Calculated properties

When Fe11Si (Cmmm) is calculated with LDA, the calculated E_gap is 0.00 eV.
We ran PBEsol on HfZr3Al2 (P-3m1) and found that its calculated E_gap is 0.00 eV.
When TiV5 (Cmmm) is calculated with HSE03, the calculated E_gap is 0.00 eV.
We ran SCAN+rVV10 on Cs2TcBr6 (Fm-3m) and found that its calculated E_gap is 0.00 eV.
We ran sX-LDA on AgInSeTe (Cc) and found that its calculated E_gap is 0.76 eV.
When wolframite-type InNbO4 is calculated with PBEsol, the calculated E_gap is 3.23 eV.
We ran HISS on the TiRu3Al2(101) surface (P4/mmm) (11.4 Å film) and found that its calculated E_gap is 0.00 eV.
We ran HSE06 on the ZnInPS(11-20) surface (R3m) (4.0 Å film) and found that its calculated E_gap is 3.09 eV.
We ran HSE06 on the BaLaAu4(100) surface (I-4m2) (6.3 Å film) and found that its calculated E_gap is 0.00 eV.
We ran PBEsol+DMFT on the (001) surface of CaMn4Ge6 (I-42m) (8.7 Å film) and found that its calculated E_gap is 0.00 eV.
We ran LDA on Hf2PtS3Se3 (Cm) and found that its calculated E_gap is 0.67 eV.
When the RbSrSb(100) surface (P4/nmm) (5.6 Å film) is calculated with TASK (remark: doubtful), the calculated E_gap is 1.68 eV.
We ran LDA on the Ca2Ge3O8(110) surface (C2/m) (10.3 Å film) and found that its calculated E_gap is 3.08 eV.
We ran HSE06 on the ScPd4Ga2Al(10-10) surface (R-3m) (5.1 Å film) and found that its calculated E_gap is 0.00 eV.
We ran HSE06 on the (10-10) surface of Ca2Pd6Sb3 (P-62m) (19.7 Å film) and found that its calculated E_gap is 0.00 eV.
We ran HSE06 on BaSrUNiO6 (F-43m) and found that its calculated E_gap is 3.28 eV.
When the (100) surface of Ga3NPAs (Imm2) (5.5 Å film) is calculated with HSE06, the calculated E_gap is 0.63 eV.
We ran r2SCAN on the (110) surface of MgTb (Pm-3m) (8.0 Å film) and found that its calculated E_gap is 0.00 eV.
We ran HSE06 on the (100) surface of MgAg2GeO4 (I-4) (10.0 Å film) and found that its calculated E_gap is 2.06 eV.
When the Be2SeTe(110) surface (I-42d) (9.5 Å film) is calculated with HSE06, the calculated E_gap is 2.62 eV.
When the In2GeS(110) surface (I-42d) (8.5 Å film) is calculated with HSE06, the calculated E_gap is 1.42 eV.
We ran SCAN on the B3P2As(11-20) surface (P3m1) (9.8 Å film) and found that its calculated E_gap is 0.70 eV.
We ran TM on the (100) surface of V4WRu (Cmmm) (4.2 Å film) and found that its calculated E_gap is 0.00 eV.
When Ti2In5 (P4/mbm) is calculated with LDA, the calculated E_gap is 0.00 eV. In the lab, it shows a band gap of 0 eV (metallic, no gap).